DFT results

| Crystal | Case | Method | Lattice parameter b [Å] | c-axis lattice parameter [Å] | Volumetric mass density [g/cc] | Average nearest-neighbor distance [Å] | Strain along the (010) plane normal [%] | measured |
|---|---|---|---|---|---|---|---|---|
| ferroelectric sodium nitrite | +1% biaxial strain in the (010) plane | r²SCAN | 5.358 | 5.552 | 2.206 | 1.557 | -0.488 | NaNO2 (Imm2): a = 3.665, b = 5.358, c = 5.67 Å (diffraction, on the paper's own axes); unstrained NaNO2 (Imm2): density 2.17 g/cm³ |